Relaxed structures from a DFT study of Li on Ce's site in CeO2 (Fm-3m)

They can include metastable forms and reference structures, such as a clean host or a free molecule. Learned potentials proposed many of the starting structures, and made any amorphous part.

A periodic cell (Ce19LiO40, charge -1), relaxed in r2SCAN with forces of up to 0.17 eV/Å left:
60
Lattice="-2.7188 5.4377 8.1565 8.1565 5.4377 2.7188 -8.1565 5.4377 -2.7188" pbc="T T T"
O -6.72 6.825 -1.278
Ce -2.739 2.699 -0.076
Ce -2.774 8.106 -0.12
Ce -5.472 5.407 -0.027
O -1.175 10.771 1.135
O -4.082 4.05 1.332
O 1.327 4.063 1.341
O -4.088 6.756 1.301
O -1.358 7.012 1.349
O 4.009 4.05 1.374
O -1.368 4.061 1.362
O 1.349 6.727 1.384
O -6.798 6.767 1.404
O 4.028 6.765 1.386
O 1.372 9.411 1.413
O -3.921 9.469 1.387
Ce 0.079 2.7 2.743
Ce -2.707 5.423 2.695
Ce 2.741 5.41 2.724
Ce -5.401 8.12 2.724
Ce 0.105 8.104 2.77
Ce -2.775 10.916 2.812
O -1.355 9.473 3.945
O -4.041 6.773 4.005
O 1.441 4.041 4.069
O -1.322 4.062 4.067
O -1.331 6.747 4.062
O 1.381 6.787 4.084
O 4.077 6.774 4.104
O 6.807 6.761 4.07
O -9.467 9.466 4.059
O -6.774 9.488 4.066
O -4.084 9.5 4.109
O 1.364 9.498 4.125
O -1.346 12.221 4.111
O -4.084 12.252 4.112
Ce -5.436 10.842 5.432
Ce -0.021 5.41 5.476
Ce -2.714 8.085 5.461
Ce 2.734 8.157 5.458
Li -10.338 10.767 5.47
Ce 0.003 10.861 5.451
Ce -2.704 13.633 5.49
O -4.21 6.887 6.656
O -1.316 6.818 6.758
O 1.376 6.765 6.788
O -6.791 9.49 6.769
O -4.07 9.511 6.819
O -1.368 9.516 6.755
O 1.367 9.489 6.81
O 4.118 9.526 6.764
O -6.773 12.201 6.754
O -4.069 12.165 6.807
O -1.359 12.207 6.825
O 1.376 12.214 6.807
Ce -0.052 8.102 8.133
Ce -0.032 13.586 8.15
Ce -2.721 10.86 8.152
Ce 2.742 10.854 8.185
O 3.964 9.371 9.445

A periodic cell (Ce19LiO40, charge -3), relaxed in r2SCAN with forces of up to 0.13 eV/Å left:
60
Lattice="-2.7188 5.4377 8.1565 8.1565 5.4377 2.7188 -8.1565 5.4377 -2.7188" pbc="T T T"
O -6.755 6.832 -1.321
Ce -2.709 2.673 -0.013
Ce -5.476 5.437 -0.041
Ce -0.022 5.436 -0.003
Ce -2.71 8.199 -0.013
O -4.103 4.066 1.331
O -1.382 4.094 1.333
O -4.102 6.806 1.332
O -1.381 6.779 1.333
O 1.313 4.081 1.359
O 4.01 4.085 1.374
O -6.816 6.785 1.376
O 1.313 6.791 1.36
O 4.009 6.786 1.374
O -4.142 9.527 1.354
O 1.402 9.479 1.396
O -1.476 9.43 1.454
Ce -0.036 2.673 2.683
Ce -2.744 5.436 2.689
Ce 2.668 5.435 2.719
Ce -5.457 8.155 2.711
Ce -0.036 8.2 2.683
Ce -2.702 10.873 2.693
O -1.401 4.08 4.044
O -4.096 6.783 4.03
O -1.399 6.792 4.042
O -9.477 9.479 4.031
O 1.314 4.066 4.079
O 1.313 6.806 4.077
O 4.013 6.782 4.073
O -6.787 9.524 4.071
O -4.082 9.503 4.072
O -1.358 9.521 4.124
O 1.341 9.525 4.095
O -4.081 12.245 4.071
O -1.358 12.225 4.124
O 6.678 6.882 4.174
Ce -0.056 5.436 5.45
Ce 2.698 8.154 5.43
Li -10.374 10.855 5.432
Ce -5.431 10.874 5.429
Ce -2.737 8.111 5.466
Ce -0.016 10.873 5.456
Ce -2.738 13.636 5.467
O -1.318 6.832 6.745
O -4.196 6.882 6.695
O 1.37 6.784 6.79
O -6.779 9.519 6.773
O -4.072 9.533 6.792
O -1.374 9.521 6.818
O 1.345 9.503 6.806
O 4.06 9.527 6.75
O -6.779 12.229 6.771
O -4.072 12.216 6.792
O -1.373 12.228 6.818
O 1.345 12.243 6.807
Ce -0.046 8.121 8.16
Ce 2.723 10.873 8.19
Ce -0.044 13.626 8.161
O 3.962 9.43 9.415

A periodic cell (Ce19LiO40, charge -3), relaxed in r2SCAN:
60
Lattice="-2.7188 5.4377 8.1565 8.1565 5.4377 2.7188 -8.1565 5.4377 -2.7188" pbc="T T T"
O -6.721 6.897 -1.289
Ce -5.465 5.464 -0.051
Ce -2.7 2.712 -0.023
Ce -2.701 8.217 -0.021
O -4.089 4.092 1.332
O -1.37 4.11 1.322
O 1.329 4.12 1.348
O -4.089 6.832 1.333
O -1.37 6.821 1.321
O 1.329 6.807 1.349
O 4.035 4.112 1.37
O -6.804 6.813 1.383
O 4.036 6.818 1.37
O -1.415 9.515 1.391
O 1.436 9.466 1.431
O -4.111 9.551 1.351
Ce -0.006 2.706 2.676
Ce -2.73 5.465 2.682
Ce 2.688 5.464 2.712
Ce -5.44 8.181 2.709
Ce -0.008 8.221 2.676
Ce -2.693 10.9 2.695
Li 7.71 5.459 2.859
O -1.388 4.111 4.017
O -4.084 6.813 4.044
O -1.387 6.814 4.017
O -9.423 9.458 3.966
O 1.34 4.093 4.068
O 1.34 6.836 4.068
O 4.047 6.813 4.07
O 6.739 6.855 4.112
O -4.061 9.531 4.063
O -1.343 9.544 4.096
O -6.759 9.554 4.064
O 1.352 9.554 4.103
O -4.06 12.273 4.062
O -1.343 12.256 4.096
Ce -0.039 5.465 5.443
Ce 2.713 8.183 5.429
Ce -5.415 10.902 5.418
Ce -2.711 8.139 5.455
Ce 0.001 10.9 5.451
Ce -2.711 13.663 5.456
O -4.151 6.868 6.736
O -1.267 6.909 6.684
O 1.396 6.81 6.787
O -4.06 9.549 6.78
O 1.357 9.53 6.805
O -6.76 9.551 6.763
O -1.365 9.56 6.807
O 4.071 9.554 6.762
O -1.364 12.245 6.807
O -6.761 12.255 6.763
O -4.061 12.253 6.78
O 1.359 12.271 6.804
Ce -2.724 10.902 8.142
Ce -0.033 13.661 8.149
Ce -0.035 8.142 8.15
Ce 2.733 10.903 8.182
O 4.005 9.495 9.454

A periodic cell (Ce19LiO40, charge -1), relaxed in r2SCAN with forces of up to 0.42 eV/Å left:
60
Lattice="-2.7188 5.4377 8.1565 8.1565 5.4377 2.7188 -8.1565 5.4377 -2.7188" pbc="T T T"
O -6.801 6.789 -1.492
Ce -2.684 2.692 -0.054
Ce -5.414 5.379 -0.066
Ce -2.655 8.216 -0.018
O -6.796 6.791 1.195
O -4.083 4.072 1.31
O -1.364 4.124 1.282
O 1.365 4.088 1.332
O -4.066 6.785 1.291
O 1.342 6.784 1.31
O -4.099 9.518 1.318
O -1.345 6.801 1.421
O 1.447 9.433 1.405
O -1.381 9.483 1.36
Ce -0.081 2.722 2.644
Ce -5.442 8.142 2.632
Ce -2.687 10.895 2.632
Ce -2.725 5.456 2.683
Ce 2.713 5.472 2.677
Ce 0.008 8.207 2.673
O -9.438 9.454 3.944
O -1.359 4.096 3.975
O -4.071 6.837 3.962
O 1.347 6.785 4.022
O 4.039 6.793 4.032
O -6.749 9.54 4.035
O -4.076 9.537 4.032
O -1.364 9.555 4.035
O 1.333 4.071 4.05
O 6.691 6.908 4.128
O 1.361 9.515 4.088
O -4.123 12.268 4.055
O -1.364 12.255 4.08
O -1.373 6.801 4.331
Ce 0.037 5.349 5.396
Ce -2.807 8.236 5.38
Ce 2.715 8.159 5.4
Ce -5.442 10.918 5.403
Ce 0.004 10.891 5.39
Ce -2.727 13.639 5.439
O -4.139 6.932 6.621
O 1.249 6.834 6.731
O -1.321 9.413 6.739
O -6.75 9.544 6.739
O -4.062 9.592 6.743
O 4.1 9.556 6.733
O -6.766 12.272 6.748
O 1.359 12.266 6.707
O 1.404 9.558 6.783
O -1.354 12.177 6.777
O -4.055 12.253 6.808
O -1.538 6.603 7.936
Ce -2.704 10.88 8.129
Ce 2.779 10.918 8.146
Ce -0.023 13.625 8.115
Li -2.792 15.867 8.104
Ce 0.088 8.255 8.172
O 4.055 9.492 9.426
O 1.378 9.574 9.507
O 1.332 12.258 9.471

A periodic cell (Ce19LiO40, charge +3), relaxed in r2SCAN with forces of up to 0.23 eV/Å left:
60
Lattice="-2.7188 5.4377 8.1565 8.1565 5.4377 2.7188 -8.1565 5.4377 -2.7188" pbc="T T T"
O -4.224 6.863 -1.355
Ce -2.727 2.814 0.03
Ce -5.402 5.36 -0.001
Ce -2.689 8.182 0.004
O 0.817 1.521 0.464
O -6.808 6.801 1.067
O -4.065 4.098 1.347
O -1.354 4.14 1.312
O 1.465 6.783 1.307
O -4.095 9.54 1.299
O 1.405 4.042 1.367
O -4.051 6.799 1.407
O -1.289 6.799 1.434
O -1.385 9.442 1.357
O 1.435 9.486 1.401
Ce -2.691 10.906 2.616
Ce -0.08 2.791 2.718
Ce -2.7 5.504 2.74
Ce 2.743 5.472 2.691
Ce -5.429 8.171 2.655
Ce 0.071 8.19 2.686
O -1.351 4.134 4.014
O 1.394 6.775 4.038
O 4.077 6.845 4.038
O -9.403 9.418 3.991
O -4.053 9.593 3.98
O -1.326 9.614 4.01
O 1.346 4.077 4.073
O -6.719 9.544 4.064
O 1.384 9.52 4.112
O -4.181 12.281 4.075
O -1.384 12.317 4.074
O -4.076 6.881 4.158
O 6.709 6.909 4.157
O -1.346 6.86 4.301
Ce -2.717 8.382 5.249
Ce 0.058 5.351 5.383
Ce 2.716 8.157 5.421
Ce -5.466 10.919 5.433
Ce 0.018 10.937 5.377
Ce -2.735 13.612 5.445
O 1.356 12.263 6.644
O -1.303 9.395 6.735
O -4.077 9.513 6.708
O 4.106 9.569 6.747
O 1.137 6.838 6.781
O -6.766 9.561 6.795
O 1.422 9.573 6.809
O -4.12 12.209 6.835
O -1.377 12.156 6.778
O -3.554 6.847 7.063
O -2.382 6.327 7.532
Ce -2.7 10.884 8.136
Ce 2.791 10.853 8.116
Ce 0.04 13.62 8.105
Ce 0.142 8.342 8.152
Li -2.685 15.324 8.16
O 4.056 9.47 9.437
O 1.395 9.589 9.481
O 1.624 12.288 9.452

A periodic cell (Ce19LiO40, atomic moments summing to 0.9 μB), relaxed in r2SCAN with forces of up to 0.42 eV/Å left:
60
Lattice="-2.7188 5.4377 8.1565 8.1565 5.4377 2.7188 -8.1565 5.4377 -2.7188" pbc="T T T"
Li -0.163 10.323 -0.053
Ce -2.659 2.693 -0.047
Ce -5.381 5.345 -0.019
Ce -2.678 8.199 -0.005
O 1.302 1.303 0.956
O -6.798 6.79 1.103
O 1.381 4.027 1.343
O -4.071 4.06 1.319
O -1.35 4.124 1.303
O -4.066 6.772 1.317
O 1.357 6.774 1.318
O -4.103 9.52 1.317
O -1.338 6.802 1.431
O -1.387 9.475 1.362
O 1.449 9.455 1.415
Ce -5.437 8.16 2.634
Ce -2.681 10.901 2.645
Ce -0.104 2.746 2.69
Ce -2.724 5.464 2.7
Ce 2.72 5.474 2.684
Ce 0.016 8.204 2.689
O -1.362 4.1 3.997
O 1.369 6.788 4.034
O 4.064 6.791 4.031
O -4.076 6.851 3.981
O -9.448 9.496 3.981
O -6.751 9.555 4.04
O -4.077 9.554 4.027
O -1.349 9.57 4.038
O 1.326 4.072 4.057
O 6.737 6.902 4.139
O 1.375 9.52 4.105
O -4.141 12.277 4.062
O -1.364 12.273 4.102
O -1.368 6.812 4.322
Ce 0.044 5.36 5.384
Ce 2.728 8.164 5.404
Ce -2.807 8.255 5.355
Ce -5.447 10.919 5.411
Ce 0.004 10.901 5.386
Ce -2.741 13.64 5.453
O -4.068 6.917 6.659
O -4.051 9.591 6.746
O 4.108 9.562 6.746
O 1.353 12.281 6.666
O 1.21 6.849 6.752
O -1.31 9.392 6.754
O -6.743 9.551 6.752
O 1.419 9.578 6.79
O -4.084 12.246 6.821
O -1.364 12.186 6.788
O -6.844 12.284 6.762
O -1.661 6.496 7.808
Ce 0.145 8.322 8.147
Ce -2.706 10.881 8.141
Ce 2.801 10.932 8.148
Ce -0.012 13.63 8.116
O 4.049 9.481 9.441
O 1.387 9.591 9.499
O 1.366 12.271 9.462

A periodic cell (Ce19LiO40, charge +2, atomic moments summing to 2.6 μB), relaxed in r2SCAN with forces of up to 0.23 eV/Å left:
60
Lattice="-2.7188 5.4377 8.1565 8.1565 5.4377 2.7188 -8.1565 5.4377 -2.7188" pbc="T T T"
O -4.261 4.167 -1.347
O -6.833 6.918 -1.281
O -4.096 6.851 -1.316
Ce -2.957 2.967 0.006
Ce -0.023 5.45 0.006
Ce -5.535 5.58 0.035
Ce -2.697 8.196 -0.014
O 1.411 6.836 1.326
O -1.424 3.969 1.386
O 4.001 4.125 1.382
O -4.157 4.203 1.357
O 1.319 4.172 1.394
O -1.353 6.772 1.365
O -6.812 6.879 1.422
O -1.297 9.536 1.42
O -4.034 9.583 1.38
O 1.253 9.556 1.367
O -4.084 6.879 1.481
Ce 2.75 5.495 2.726
Ce 0.018 8.168 2.728
Ce 0.08 2.852 2.789
Ce -2.726 5.479 2.765
Ce -5.428 8.193 2.788
Ce -2.782 10.853 2.799
O 6.999 6.476 3.311
O -1.369 12.274 3.843
O -9.45 9.473 4.021
O -1.356 4.147 4.093
O 1.401 4.135 4.105
O -1.351 6.843 4.07
O 1.418 6.841 4.083
O 4.21 6.895 4.111
O -6.761 9.524 4.102
O -4.053 9.539 4.092
O -1.385 9.546 4.126
O 1.322 9.574 4.095
O -4.118 12.244 4.114
O -4.074 6.806 4.347
Li -10.19 10.786 5.337
Ce -2.63 8.213 5.44
Ce -5.472 10.922 5.44
Ce -0.023 10.906 5.425
Ce -2.741 13.654 5.45
Ce -0.017 5.469 5.48
Ce 2.691 8.181 5.463
O 4.059 9.529 6.749
O -1.399 12.24 6.716
O -1.378 6.849 6.776
O 1.331 6.807 6.836
O -4.175 9.409 6.8
O 1.32 9.507 6.802
O -1.401 9.559 6.831
O -4.089 12.2 6.823
O 1.325 12.217 6.801
O -3.864 6.512 7.479
Ce 2.633 10.784 8.125
Ce -0.047 13.61 8.076
Ce -0.078 8.158 8.185
O 3.945 9.448 9.399
O 1.497 12.301 9.519

A periodic cell (Ce19LiO40, charge +1, atomic moments summing to 1.8 μB), relaxed in r2SCAN with forces of up to 0.43 eV/Å left:
60
Lattice="-2.7188 5.4377 8.1565 8.1565 5.4377 2.7188 -8.1565 5.4377 -2.7188" pbc="T T T"
O -4.195 6.868 -1.353
Li -0.446 10.462 -0.06
Ce -2.635 2.696 -0.018
Ce -5.345 5.332 0.046
Ce 0.021 5.439 0.014
Ce -2.68 8.192 0.044
O 1.172 1.111 0.726
O -6.795 6.793 1.096
O -1.339 4.125 1.342
O 1.378 6.762 1.348
O -4.103 9.523 1.349
O 1.402 3.963 1.368
O -4.04 4.059 1.362
O 4.125 4.185 1.378
O -4.05 6.77 1.366
O -1.401 9.466 1.396
O -1.314 6.8 1.453
O 1.482 9.459 1.472
Ce -0.102 2.767 2.74
Ce -2.699 5.476 2.739
Ce 2.738 5.484 2.72
Ce -5.423 8.171 2.671
Ce 0.026 8.206 2.718
Ce -2.672 10.901 2.679
O -1.343 4.113 4.049
O -4.067 6.868 4.037
O -9.432 9.504 4.017
O 1.341 4.082 4.085
O 1.402 6.798 4.063
O 4.111 6.795 4.059
O 6.8 6.881 4.149
O 1.388 9.524 4.146
O -6.743 9.569 4.074
O -4.071 9.568 4.056
O -1.338 9.582 4.066
O -4.138 12.282 4.097
O -1.37 12.287 4.123
O -1.347 6.83 4.335
Ce 0.073 5.38 5.401
Ce 2.758 8.168 5.428
Ce -2.793 8.269 5.37
Ce -5.439 10.924 5.446
Ce 0.006 10.925 5.406
Ce -2.747 13.638 5.489
O -4.021 6.879 6.726
O 1.352 12.304 6.675
O 1.221 6.877 6.788
O -1.289 9.4 6.776
O -6.718 9.563 6.788
O -4.035 9.571 6.772
O 1.447 9.612 6.815
O 4.13 9.578 6.778
O -1.373 12.202 6.82
O -4.105 12.228 6.864
O -1.622 6.465 7.603
Ce 0.216 8.397 8.165
Ce 2.819 10.952 8.171
Ce 0.001 13.637 8.155
O 4.023 9.455 9.455
O 1.4 12.29 9.484

A periodic cell (Ce38LiO78, charge -3), relaxed in r2SCAN:
117
Lattice="-8.1565 5.4377 8.1565 -8.1565 -8.1565 5.4377 8.1565 5.4377 8.1565" pbc="T T T"
O -1.427 -1.431 1.426
Ce -2.677 -0.003 2.679
O -4.079 -4.082 4.074
O -4.077 -1.367 4.079
O -1.35 -1.359 4.102
O -1.353 1.346 4.113
O 1.355 1.346 4.111
O -4.075 1.364 4.074
Ce -5.477 -5.478 5.44
Ce -2.722 -2.719 5.426
Ce -5.433 0.01 5.438
Ce -0.001 -0.003 5.441
Ce -2.721 2.712 5.439
Ce 2.724 2.715 5.439
O -6.73 4.016 6.728
O -6.803 -4.058 6.796
O -4.079 -4.078 6.805
O -6.791 -1.361 6.798
O -4.077 -1.36 6.797
O -1.365 -1.36 6.8
O -6.803 1.336 6.799
O -4.079 1.358 6.791
O -1.359 1.359 6.821
O 1.361 1.358 6.82
O -4.049 4.084 6.804
O -1.35 4.073 6.8
O 1.349 4.072 6.798
O 4.049 4.084 6.805
O -6.734 -6.739 6.862
Ce -8.157 -5.486 8.121
Ce -5.433 -2.73 8.158
Ce -8.156 -0.006 8.154
Ce -2.723 0 8.168
Ce 0.001 2.711 8.172
Ce -5.477 2.758 8.155
Ce -2.718 5.438 8.158
Ce 2.718 5.437 8.156
O -9.522 -4.089 9.518
O -6.789 -4.09 9.519
O -4.074 -4.084 9.519
O -9.517 -1.383 9.517
O -6.794 -1.382 9.516
O -4.076 -1.353 9.517
O -1.351 -1.36 9.494
O -9.509 1.325 9.502
O -6.803 1.326 9.503
O -4.08 1.363 9.521
O -1.367 1.361 9.528
O 1.368 1.361 9.526
O -4.05 4.085 9.511
O -1.348 4.079 9.521
O 1.349 4.079 9.523
O 4.051 4.085 9.51
O -6.73 4.01 9.577
Ce -8.156 2.755 10.827
Ce -5.477 5.435 10.835
Ce -8.155 -2.735 10.868
Ce -2.678 -2.718 10.917
Ce -10.878 -0.001 10.871
Ce -5.433 -0.001 10.871
Ce 0.001 -0.037 10.924
Ce -2.722 2.719 10.88
Ce 2.723 2.719 10.88
Ce 0 5.453 10.884
O -12.207 -1.367 12.242
O -9.505 -1.361 12.23
O -6.808 -1.361 12.23
O -4.105 -1.367 12.242
O -1.426 -1.29 12.174
O -9.524 1.357 12.225
O -6.788 1.357 12.224
O -4.075 1.355 12.231
O -1.352 1.393 12.248
O 1.354 1.392 12.25
O -4.079 4.071 12.236
O -1.361 4.101 12.235
O 1.362 4.101 12.235
O -4.081 6.801 12.233
O -1.366 6.808 12.233
O 1.368 6.807 12.234
O -6.804 4.079 12.258
Li -16.275 -2.691 13.609
Ce -8.155 0.008 13.579
Ce -2.678 -0.04 13.597
Ce -5.433 2.717 13.584
Ce 0.001 2.723 13.598
Ce -2.721 5.448 13.595
Ce 0 8.204 13.632
O -12.207 -1.365 14.947
O -4.106 -1.367 14.948
O -9.517 1.359 14.93
O -6.796 1.359 14.931
O -4.076 6.796 14.947
O -1.428 9.45 14.881
O -9.505 -1.354 14.953
O -6.806 -1.355 14.952
O -1.424 -1.297 15.024
O -4.075 1.36 14.961
O -1.351 1.382 14.953
O -6.79 4.079 14.953
O -4.078 4.078 14.954
O -1.364 4.077 14.953
O -1.351 6.773 14.956
Ce -10.878 0.003 16.313
Ce -5.434 0.005 16.313
Ce -8.155 2.721 16.31
Ce -2.722 2.707 16.314
Ce -5.433 5.438 16.325
Ce -2.678 8.196 16.311
O -9.51 1.373 17.638
O -6.801 1.373 17.639
O -4.08 1.354 17.678
O -6.804 4.077 17.651
O -4.078 4.085 17.672
O -4.076 6.8 17.678
Ce -5.478 2.72 19.072
O -6.732 4.145 20.331

A periodic cell (Ce38LiO78, charge -1), relaxed in r2SCAN:
117
Lattice="-8.1565 5.4377 8.1565 -8.1565 -8.1565 5.4377 8.1565 5.4377 8.1565" pbc="T T T"
O -1.4 -1.409 1.404
Ce -2.684 -0.007 2.686
O 1.372 1.357 3.971
O -4.043 -4.054 4.096
O -4.07 -1.363 4.081
O -1.333 -1.345 4.094
O -4.062 1.356 4.078
O -1.337 1.357 4.132
O -6.99 -6.999 5.279
Ce -2.684 -2.693 5.437
Ce -5.426 0.001 5.439
Ce 0.014 0.002 5.447
Ce -2.704 2.694 5.45
Ce 2.732 2.712 5.429
Ce -5.353 -5.361 5.495
O -6.802 -6.812 6.708
O -6.7 4.019 6.697
O -6.776 -4.068 6.811
O -4.041 -4.046 6.826
O -6.787 -1.367 6.803
O -1.347 -1.355 6.786
O -4.071 -1.347 6.805
O -6.798 1.338 6.812
O -4.077 1.36 6.795
O -1.352 1.359 6.827
O 1.371 1.356 6.759
O -4.021 4.078 6.816
O -1.338 4.08 6.802
O 1.359 4.07 6.801
O 4.061 4.078 6.803
Ce -8.217 -5.434 8.149
Ce -5.434 -2.711 8.187
Ce -8.154 -0.001 8.164
Ce -2.737 0.003 8.158
Ce -5.475 2.744 8.17
Ce 0.008 2.732 8.154
Li 7.848 5.171 8.154
Ce -2.715 5.447 8.17
Ce 2.717 5.427 8.157
O -9.524 -4.088 9.512
O -6.803 -4.081 9.532
O -4.072 -4.091 9.527
O -9.515 -1.375 9.527
O -6.792 -1.377 9.526
O -4.078 -1.351 9.526
O -1.354 -1.338 9.463
O -9.523 1.331 9.521
O -6.812 1.322 9.512
O -4.09 1.373 9.528
O -1.38 1.371 9.54
O 1.337 1.363 9.482
O -4.035 4.098 9.521
O -1.348 4.088 9.519
O 1.355 4.074 9.528
O 4.057 4.064 9.516
O -6.691 3.981 9.637
Ce -8.151 2.745 10.85
Ce -8.154 -2.726 10.878
Ce -2.686 -2.719 10.921
Ce -10.877 0.001 10.874
Ce -5.436 0.004 10.886
Ce -0.103 0.044 10.874
Ce -2.725 2.731 10.889
Ce 2.728 2.713 10.874
Ce -5.423 5.372 10.881
Ce 0 5.441 10.887
O -1.415 -1.266 12.13
O -9.562 -1.356 12.241
O -6.828 -1.36 12.239
O -4.104 -1.372 12.25
O -12.346 -1.345 12.221
O 1.384 1.243 12.214
O -9.506 1.361 12.24
O -6.777 1.361 12.236
O -4.067 1.352 12.247
O -1.348 1.414 12.248
O 1.368 4.031 12.24
O -4.073 4.062 12.238
O -1.353 4.105 12.246
O -1.353 6.814 12.245
O 1.375 6.772 12.242
O -6.781 4.083 12.335
O -4.064 6.782 12.256
Ce -8.156 0.014 13.594
Ce -2.689 -0.042 13.601
Ce -5.426 2.699 13.619
Ce 0.014 2.72 13.606
Ce -2.711 5.454 13.615
Ce 0.009 8.188 13.643
O -4.113 -1.381 14.944
O -6.79 1.357 14.937
O -1.403 9.474 14.92
O -9.512 -1.355 14.964
O -6.811 -1.361 14.959
O -12.214 -1.342 14.973
O -1.448 -1.266 15.046
O -4.067 1.349 14.975
O -9.492 1.366 14.966
O -1.341 1.398 14.951
O -4.074 4.079 14.957
O -1.353 4.078 14.956
O -4.079 6.789 14.976
O -1.349 6.783 14.967
O -6.783 4.077 15.094
Ce -10.853 0.002 16.34
Ce -5.432 -0.029 16.305
Ce -8.155 2.713 16.345
Ce -2.714 2.724 16.308
Ce -5.422 5.444 16.349
Ce -2.684 8.189 16.317
O -6.777 1.351 17.62
O -4.073 1.338 17.695
O -9.495 1.381 17.67
O -4.07 4.052 17.654
O -4.096 6.775 17.701
O -6.8 4.069 17.985
Ce -5.389 2.605 19.033

A periodic cell (Ce38LiO78, charge +1, atomic moments summing to 1.8 μB), relaxed in r2SCAN with forces of up to 0.15 eV/Å left:
117
Lattice="-8.1565 5.4377 8.1565 -8.1565 -8.1565 5.4377 8.1565 5.4377 8.1565" pbc="T T T"
O -1.413 -1.451 1.403
Ce -2.682 -0.016 2.68
O 1.365 1.346 3.836
O -4.011 -4.029 4.083
O -4.058 -1.357 4.067
O -1.317 -1.336 4.089
O -4.066 1.347 4.076
O -1.345 1.367 4.145
O -7.133 -7.093 4.857
Ce -5.24 -5.25 5.442
Ce -2.651 -2.663 5.436
Ce -5.423 -0.014 5.429
Ce 0.012 -0.003 5.444
Ce 2.733 2.714 5.424
Ce -2.719 2.685 5.462
O -7.083 -7.044 6.133
O 1.369 1.352 6.706
O -6.745 -4.227 6.809
O -4.011 -4.024 6.802
O -6.785 -1.432 6.801
O -1.337 -1.352 6.783
O -4.068 -1.343 6.801
O -6.794 1.33 6.804
O -4.086 1.363 6.798
O -1.356 1.355 6.826
O -6.751 4.056 6.763
O -4.049 4.082 6.812
O -1.36 4.085 6.81
O 1.353 4.069 6.797
O 4.05 4.068 6.785
Ce -0.003 2.736 8.137
Ce 2.715 5.424 8.149
Ce -8.258 -5.392 8.214
Ce -5.43 -2.714 8.196
Ce -8.15 -0.014 8.162
Ce -2.744 -0.001 8.155
Ce -5.473 2.735 8.172
Ce -2.737 5.435 8.168
O -9.535 -4.084 9.523
O -6.82 -4.071 9.54
O -4.08 -4.106 9.513
O -9.511 -1.379 9.523
O -6.787 -1.367 9.524
O -4.082 -1.37 9.522
O -1.36 -1.346 9.469
O -9.519 1.307 9.52
O -6.807 1.354 9.513
O -4.09 1.367 9.526
O -1.381 1.367 9.527
O 1.332 1.359 9.459
O -4.044 4.092 9.533
O -1.358 4.085 9.513
O 1.35 4.07 9.52
O 4.048 4.058 9.506
O -6.735 4.062 9.606
Ce -10.86 -0.006 10.85
Ce -0.102 0.045 10.824
Ce 2.726 2.726 10.844
Ce -8.16 -2.715 10.894
Ce -2.683 -2.733 10.92
Ce -5.429 0.002 10.888
Ce -8.153 2.728 10.858
Ce -2.714 2.715 10.888
Ce -5.385 5.326 10.944
Ce -0.007 5.425 10.882
O -1.383 -1.274 12.146
O -9.583 -1.358 12.243
O -6.827 -1.362 12.239
O -4.083 -1.38 12.245
O -12.394 -1.33 12.233
O 1.411 1.194 12.214
O -4.054 1.337 12.249
O -9.492 1.366 12.237
O -6.773 1.35 12.243
O -1.329 1.401 12.237
O -4.063 4.045 12.247
O 1.371 4.001 12.233
O -1.342 4.087 12.246
O 1.37 6.747 12.235
O -1.354 6.807 12.242
O -6.761 4.069 12.334
O -4.061 6.758 12.262
Ce -8.161 0.01 13.597
Ce -2.68 -0.048 13.599
Ce -5.424 2.674 13.632
Ce 0.012 2.699 13.598
Ce -2.697 5.435 13.624
Ce -0.003 8.159 13.625
O -4.092 -1.39 14.942
O -1.415 9.428 14.908
O -9.583 -1.362 14.963
O -6.829 -1.37 14.955
O -12.381 -1.322 14.973
O -6.787 1.345 14.952
O -4.06 1.334 14.972
O -9.485 1.362 14.966
O -1.332 1.399 14.957
O -4.072 4.07 14.962
O -1.343 4.065 14.951
O -4.085 6.784 14.97
O -1.347 6.757 14.966
O -1.395 -1.264 15.063
O -6.786 4.07 15.084
Ce -10.859 -0.005 16.347
Ce -5.432 -0.047 16.303
Ce -8.154 2.701 16.342
Ce -2.72 2.724 16.302
Ce -5.425 5.432 16.333
Ce -2.708 8.159 16.311
Li -0.221 10.171 16.298
O -6.777 1.328 17.647
O -4.08 1.33 17.689
O -9.506 1.365 17.664
O -4.068 4.04 17.658
O -4.098 6.765 17.693
O -6.8 4.057 17.944
Ce -5.39 2.599 18.994
